DFT results

Calculations on zinc sulfide (ZnS) in P42/mnm, No. 136 with HSE06 yield a mean atomic volume of 21 Å³ per atom. When ZnS (16-layer polytype, P63mc) is measured, the volume is 19.78 Å³/atom (diffraction).

With LDA+SOC, we obtain for Mg3Se2Te in I-4m2, No. 119 a conduction-band effective mass of 0.18 m₀.

Calculations on InGeSn4Te6 in C2/m, No. 12 with PET-OMat-S (machine-learned potential) yield a polycrystalline shear modulus in the Voigt-Reuss-Hill approximation of 20.07 GPa, a modulus of elasticity (Hill average) of 51.15 GPa, a highest Gamma-point phonon wavenumber of the calculated cell of 134.5 cm^-1, a Voigt-Reuss-Hill Poisson ratio ν_VRH of 0.274, a longitudinal acoustic velocity (polycrystalline average) of 3.213 km/s and a speed of sound (shear waves, polycrystal) of 1.793 km/s.

With rVV10, we obtain for MgVAsO2F8 in Cm, No. 8 (cell parameters taken from MgNbVO2F8) a calculated bandgap energy of 2.0 eV.

With HSE06, we obtain for BaCu2 in P6/mmm (on the lattice of BaAu2) (remark: without LO-TO splitting) a highest phonon wavenumber at q = 0 (without LO–TO splitting) of 102 cm^-1.

With SevenNet-l3i5+D3(BJ) (machine-learned potential), we obtain for LiAgCl2 in I-42d, No. 122 a polycrystalline shear modulus in the Voigt-Reuss-Hill approximation of 2.73 GPa, a modulus of elasticity (Hill average) of 7.93 GPa, a c11 of 31.77 GPa, a c12 of 28.19 GPa, a c13 of 25.79 GPa and a c33 of 26.99 GPa.

Calculations on HgZnTe2 in I-42d, No. 122 (under 4.5 GPa) with HSE06 yield a min. optical phonon freq. at Γ (imag. as negative) of 22.47 cm^-1.

With PBEsol, we obtain for Ru5Al3 in P-6m2, No. 187 (remark: without LO-TO splitting) a highest phonon wavenumber at q = 0 (without LO–TO splitting) of 360 cm^-1.

With PBEsol, we obtain for CdHgZn5S7 in R3m a min. optical phonon freq. at Γ (imag. as negative) of 23.04 cm^-1.

Calculations on Zn4GaGe in Pmmm, No. 47 with PBEsol yield an E_form of 0.1 eV/atom.

With LDA, we obtain for InAl3P2Sb2 in Cm, No. 8 (-2% (001) biaxial strain) a mean atomic volume of 25 Å³ per atom.

With WC, we obtain for Mg3SiO in Pm-3m, No. 221 a mean atomic volume of 15 Å³ per atom.

With r²SCAN, we obtain for Zn2SiO4 in I-42m an E_form of -2.3 eV/atom. In experiments on Zn2SiO4 (R-3), the formation enthalpy is -1636.7 kJ/mol (298 K).

With LDA, we obtain for CsKZrF6 in P312 (-1.5% biaxial strain in the (10-10) plane) a mean atomic volume of 21 Å³ per atom.

With SOGGA, we obtain for AgAlS2 in P3m1 (-2.4% biaxial strain in the (11-20) plane) a calculated bandgap energy of 1.5 eV. As measured, unstrained AgAlS2 (chalcopyrite, I-42d) has a band gap of 3.13 eV.

Calculations on VBiO5 in C2/c, No. 15 with TM yield a mean atomic volume of 16 Å³ per atom.